Crystal & Space group & System & Functional & Result & expt. \\
\hline
Ni$_4$SiGe$_3$ & Pm, no. 6 & uniaxially strained by +1% along [100] & PBE & lattice parameter a 5.412 angstrom; lattice parameter b 3.416 angstrom; c-axis length 5.799 angstrom; mass density 7.446 g/cc; mean distance to the closest neighbouring atom 2.342 angstrom; d$_{min}$(Ge–first shell) 2.350 angstrom & - \\
wurtzite AlN & P63mc & +2.4% shear strain between [0001] and [1-100] & GW (G0W0 from LDA) & theoretical minimum direct band gap 5.663 eV & unstrained AlN (wurtzite, P63mc): band gap = 6.1 eV (single crystal, 1.7 K, optical reflectance plus estimated exciton binding energy) \\